Calculated properties

At the HSE06 hybrid DFT level, Al₂Si₂O₇ (space group C2/m, No. 12) shows a formation energy per atom of -3.0 eV/atom. Measurements on Al2Si2O7 (metakaolinite) find a formation enthalpy of -792.7 kcal/mol (298 K). According to PBEsol+DMFT, Al₄Ti₂Y (space group I4/mmm, No. 139) has a highest long-lived on-site d-electron moment in the paramagnetic (PM) phase of 0.340 μB, a maximum short-time (τ = 0) d-shell moment of 1.681 μB and a m*/m_band of 1.213. At the r2SCAN meta-GGA level, Ti3Cr2 (space group R-3m) shows a formation energy per atom of 0.1 eV/atom. According to DFT (PBEsol), ZnLiRbO₂ (space group P3m1, No. 156) (remark: without LO-TO splitting) has a maximum zone-center phonon frequency (no LO-TO splitting) of 549 cm-1. At the PET-OMat-S (machine-learned potential) level, ordered Sc₀.₅In₀.₅N (space group Pmmn, No. 59) shows a mean atomic volume of 12 Å³ per atom. At the HSE12s+SOC level, LaAg3Al2 (space group P6/mmm) shows a mean atomic volume of 21 Å³ per atom. As measured, it has a volume of 20.21 Å³/atom (diffraction). At the HISS+SOC level, Ti2TaWN4 (space group I4/mmm) shows a calculated VBM–CBM gap of 0.0 eV. At the r2SCAN meta-GGA level, scheelite VScO₄ shows a mean atomic volume of 10 Å³ per atom. Experiment gives VScO4 (I41/amd) a volume of 11.72 Å³/atom (diffraction). According to HSE12, Tl₂LaAcSe₂S₂ (space group P2/m, No. 10) (strained +2.25% in shear between [010] and [100]) has a calculated VBM–CBM gap of 2.8 eV. At the r2SCAN meta-GGA level, TaNiB (space group Cmcm) shows an a of 3.267 Å, a cell length b of 13.21 Å, a cell length c of 3.052 Å, a density ρ of 12.63 g cm⁻³ and an average nearest-neighbor distance ⟨dNN⟩ of 2.136 Å. At the r2SCAN+D3(BJ) level, Hf₃S₄Te₂ (space group C2/m, No. 12) shows a formation energy per atom of -1.6 eV/atom. At the DFT (PBEsol) level, Mo₃Nb₂Zr (space group P4/mmm, No. 123) (remark: without LO-TO splitting) shows a maximum zone-center phonon frequency (no LO-TO splitting) of 246 cm-1. At the rSCAN level, ordered SnS₀.₂Te₀.₈ (space group C2/m, No. 12) shows a formation energy per atom of -0.3 eV/atom. At the vdW-DF-C09 level, Au₄Cr (space group C2/m, No. 12) ((001)-plane biaxial strain: +3%) shows a near-Fermi-level density of states (DOS, window half-width ≈ 0.4 eV) of 0.456 states/eV per atom and a largest atomic spin magnetic moment of 3.574 μB. Experiment gives unstrained Au4Cr (Au4X structure, I4/m) an ordered moment of 3.2 μB (for Cr, literature magnetic measurement). According to WC+SOC, γ-MoC ((0001)-plane biaxial strain: -2%) has a near-Fermi-level density of states (DOS, window half-width ≈ 0.2 eV) of 0.212 states/eV per atom and an average Fermi velocity of 5.503 10⁵ m/s. According to DFT (PBEsol), Sn₂CdPbTe₄ (space group P2/m, No. 10) (under uniaxial strain of -0.8% in the [001] direction) has a lowest Γ-point phonon frequency excluding acoustic modes (imaginary reported as negative) of 26.12 cm-1. At the evGW0@r2SCAN level, wurtzite BeO (space group P6₃mc, No. 186) (under uniaxial strain of -1% in the [11̄00] direction) shows a calculated smallest direct gap of 11.25 eV. In the lab, unstrained BeO (wurtzite, P63mc) shows a band gap of 10.6 eV. At the HISS level, anti-CdI2-type Ti₂O (space group P3̄m1, No. 164) shows a near-Fermi-level density of states (DOS, window half-width ≈ 0.2 eV) of 0.227 states/eV per atom and an average Fermi velocity of 5.556 10⁵ m/s. At the DFT (PBEsol) level, Ru₂TbB₂ (space group I4/mmm, No. 139) shows a formation energy per atom of -0.5 eV/atom. According to PBEsol+D3, SC16 GaAs ((111)-plane biaxial strain: +1.5%) has a calculated VBM–CBM gap of 0.0 eV. As measured, unstrained GaAs (phase not stated) has a band gap of 1.43 eV (E0 gap). At the AM05 level, AlZnCuNi (space group Cmm2, No. 35) shows a near-Fermi-level density of states (DOS, window half-width ≈ 0.4 eV) of 0.359 states/eV per atom. At the PET-OMat-S (machine-learned potential) level, VZr2Se3S3 (space group P1) (remark: doubtful: it includes the strain energy of another functional's geometry) shows an excess enthalpy over a mechanical mixture of P3̄1m VZr₂S₆ and P3̄1m VZr₂Se₆ of 2.065 meV atom⁻¹. According to PET-OMat-S (machine-learned potential), NiAg4 (space group I4/m) has a formation energy per atom of 0.1 eV/atom. At the r2SCAN meta-GGA level, Al₂GaAs₂Sb (space group Imm2, No. 44) shows a distance from Al to its farthest first-shell neighbor of 2.662 Å. According to PET-MAD-S 1.6 (machine-learned potential), InAl₅P₃Bi₃ (space group P3m1, No. 156) has a lowest Γ-point phonon frequency excluding acoustic modes (imaginary reported as negative) of 24.49 cm-1. At the rev-vdW-DF2 level, Hg₂SrGe₂ (space group I4/mmm, No. 139) (same cell size and shape as SrHg₂In₂) shows a lowest Γ-point phonon frequency excluding acoustic modes (imaginary reported as negative) of -39.05 cm-1. According to MACE-MPA-0+D3(BJ) (machine-learned potential), SiSbTe₃ (space group R3̄, No. 148) has a G_Hill of 12.51 GPa, an aggregate Young's modulus Y (VRH) of 31.36 GPa, a c11 of 49.50 GPa, a c12 of 15.92 GPa, a c13 of 9.35 GPa and a c33 of 30.26 GPa. According to rSCAN, Ga₄PAs₂Sb (space group I4̄, No. 82) has a calculated VBM–CBM gap of 0.9 eV. According to DFT (PBEsol), BeAl2SiP4 (space group I-42m) has a mean atomic volume of 18 Å³ per atom. According to PET-OMat-S (machine-learned potential), NiRh₃Ca₂ (space group R3̄m, No. 166) (under uniaxial strain of -2% in the [11̄00] direction) has a mean atomic volume of 17 Å³ per atom. According to PBEsol+SOC, SnRu₂Ba (space group R3̄m, No. 166) has a total magnetic moment per atom of 0.2 Bohr magnetons per atom. According to r2SCAN meta-GGA, GaIr₂Ti (space group I4/mmm, No. 139) has a ρ(300 K) of 16 uOhm cm.